Ac2O3 (space group P-3m1), -1% biaxial strain in the (0001) plane / HSEsol / theoretical minimum direct energy gap 5.171 eV
Mg4SSe2Te (space group Ama2) / DFT-PBEsol / ΔE$_{f}$ -1.14 eV/atom
orthorhombic OsC$_{4}$O$_{4}$ (space group Ibam) / r²SCAN+rVV10 / directional harmonic mean hole mass ⟨1/m$_{h}$*⟩⁻¹ 2.165 m₀
monoclinic SnZrSe$_{2}$Te$_{2}$ (space group Cm), -1.2% (100) biaxial strain / r²SCAN+D3(BJ) / distance from Zr to its farthest first-shell neighbor 2.972 Å / perpendicular strain ε$_{⊥}$ along the (100) normal 0.845 %
trigonal TlAlW$_{2}$O$_{8}$ (space group P-3m1) / DFT-PBEsol / second-order elastic constant C$_{33}$ 36.21 GPa / second-order elastic constant C$_{44}$ 20.16 GPa / median of the optical transition energies 7.465 eV / Voigt-Reuss-Hill Poisson ratio ν$_{VRH}$ 0.244 / longitudinal wave speed c$_{L}$ in a polycrystal 3.582 km/s / transverse elastic wave velocity in the polycrystal 2.085 km/s
trigonal InMnGaCl$_{6}$ (space group P312), ferromagnetic configuration / vdW-DF-C09 / maximum spin magnetic moment on a single atom 4.442 μ_B
orthorhombic Ag$_{2}$MnGaSe$_{4}$ (space group Ama2) / TM / net magnetic moment μ 0.53 μB/atom
cubic Zr$_{3}$TiS (space group Pm-3m) / MACE-MPA-0 (machine-learned potential) / longitudinal wave speed c$_{L}$ in a polycrystal 5.487 km/s / transverse elastic wave velocity in the polycrystal 2.685 km/s / Debye temperature from elastic wave velocities 318.0 K
rhombohedral Ga$_{4}$N$_{3}$P (space group R3m), 4 GPa / GFN1-xTB (tight binding) / volume 14.8 Å³/atom
hexagonal Zr$_{3}$PdNiCuAl$_{3}$ (space group P-6), +0.75% (11-20) biaxial strain / HSEsol+SOC / theoretical electronic band gap 0.00 eV
rhombohedral C$_{4}$Cl$_{3}$CoO$_{4}$Ge (space group R3) / PET-OMat-S+D3(BJ) (machine-learned potential) / bulk modulus K 8 GPa
ZrV2Se6 (space group P-31m) / DFT (LDA) / net magnetic moment μ 0.23 μB/atom
trigonal MgSb$_{2}$O$_{6}$ (magnesium antimonate) (space group P-31m) / hybrid DFT (HSE06) / theoretical electronic band gap 4.24 eV; vs measured: MgSb2O6 (P42/mnm): optical gap 4.3 eV (powder, optical)
rhombohedral Rh$_{3}$Ag$_{2}$ (space group R-3m) / DFT (r2SCAN) / calculated density 11.58 g/cm³ / mean nearest-neighbour distance 2.695 Å / unit-cell parameter a 2.752 Å / lattice parameter c 34.40 Å / mean bond length between the Ag site and its 12 nearest neighbours 2.822 Å
orthorhombic Cl (chlorine) (space group Cmce), 3 GPa / DD-PBE0 / theoretical minimum direct energy gap 4.923 eV
K2CdSiTe4 (space group Fmm2) / DFT (LDA) (remark: doubtful: it includes the strain energy of another functional's geometry) / total energy with respect to the I-42m configuration with 100% unlike-atom pairs 25.84 meV/atom